compound & symmetry & system & functional & remark & result & experiment \\
\hline
AgBaO$_2$ & - & thin film exposing the (001) face, approximately 9 Å thick, indexed in the ordered unit cell, with Rb on the outermost Ba sites & DFT (r2SCAN) & - & work function 4.74 eV & - \\
Ta$_2$S$_5$ & C2/m & - & PBE+D3(BJ) & - & density of states within about 0.4 eV of the Fermi level 0.253 states/eV per atom & - \\
Zn$_2$PBr & R3m & 2D form, 1 monolayer & PET-OMAD-S+D3(BJ) (machine-learned potential) & - & cleavage energy 0.45 J/m2 & - \\
IrCo & C2/m & - & DFT-PBE & - & magnetic moment 0.85 μB/atom & - \\
HfFeGe & P-62m & - & DFT-PBEsol & - & density of states within about 0.4 eV of the Fermi level 0.687 states/eV per atom & - \\
(110) ordered Ta$_{0.5}$Nb$_{0.5}$Se$_4$ surface & P422 & 16.7 Å thick layer & PET-OMat-S (machine-learned potential) & - & surface energy 0.05 J/m2 & - \\
Mg2SnGeO6 & R3 & Bi substituting for Sn, 1 in 4 & DFT-PBE & - & lattice constant a 5.223 Å; lattice constant c 14.02 Å; mean distance from the doped site to its 6 nearest neighbours 2.244 Å; change in volume per atom 1.455 % & - \\
(110) ZB GaAs surface & - & 22.0 Å thick layer & DFT (LDA) & - & computed band gap 0.65 eV & bulk GaAs (sphalerite, F-43m): band gap 1.42 eV (298 K) \\
zinc-blende Si$_{0.5}$Sn$_{0.5}$ & - & - & DFT (r2SCAN) & - & bulk modulus 64 GPa & - \\
(001) rock-salt NiO surface & - & 8.2 Å thick layer & PBEsol+U & doubtful: it includes the strain energy of another functional's geometry & surface energy -0.10 J/m2 & - \\
ordered BiSb$_3$Se$_{2.5}$S$_{0.5}$Te$_3$ & Pm & - & HSE06@PBE & - & computed band gap 0.66 eV & - \\
AlGa$_2$ScO$_6$ & R3 & neutral $\mathrm{Al_{Sc}}$, 40-atom simulation cell, with respect to the elemental phases & revPBE & doubtful: it includes the strain energy of another functional's geometry & formation energy 1.35 eV & - \\
ordered Cs$_{0.5}$K$_{1.5}$LiLaCl$_6$ & P-4m2 & - & DFT-PBE & - & computed band gap 4.61 eV & - \\
ZrSi$_2$ & Cmcm & - & DFT (r2SCAN) & - & density of states within about 0.4 eV of the Fermi level 0.239 states/eV per atom & - \\
Th2S3-type Ti2O3 & Pnma & - & DFT-PBEsol & - & volume 8.9 Å³/atom & Ti2O3 (R-3c): volume 10.44 Å³/atom (diffraction) \\
Al$_3$Na$_7$O$_8$ & P-1 & - & B3LYP+D4 & - & computed widest gap near the Fermi level 4.899 eV; computed gap between filled and empty levels 4.899 eV & - \\
ordered Cd$_{0.5}$Mg$_{0.5}$S$_{0.5}$Se$_{0.5}$ & R3m & - & LAK & doubtful: it includes the strain energy of another functional's geometry & formation energy -1.21 eV/atom & - \\
tetragonal WSi$_2$ & I4/mmm & - & DFT-PBEsol & - & density of states within about 0.2 eV of the Fermi level 0.087 states/eV per atom & - \\
(11-20) ordered Hf$_{0.5}$Zr$_{0.5}$ surface & P-6m2 & 9.7 Å thick layer & DFT-PBEsol & doubtful: it includes the strain energy of another functional's geometry & surface energy 1.92 J/m2 & - \\
Ge3Si5 & P3m1 & Ga substituting for Si (site 3 of 5), 1 in 20 & r2SCAN+rVV10 & doubtful: it includes the strain energy of another functional's geometry & substitution energy 0.26 eV & - \\
ZrTiN2 & P4/mmm & (110) surface, 11.1 Å film & DFT-PBE & - & density of states within about 0.2 eV of the Fermi level 0.423 states/eV per atom & - \\
CoTiSi & Pnma & - & DFT-PBEsol & - & formation energy -0.89 eV/atom & - \\
ordered SnS$_{1.5}$Te$_{0.5}$ & R-3m & neutral $\mathrm{H_{i}}$, 24-atom simulation cell, with respect to the elemental phases & DFT (r2SCAN) & doubtful: it includes the strain energy of another functional's geometry & formation energy 0.46 eV & - \\
SiTe$_2$ & - & 2D form & DFT (LDA) & - & density of states within about 0.4 eV of the Fermi level 0.454 states/eV per atom & - \\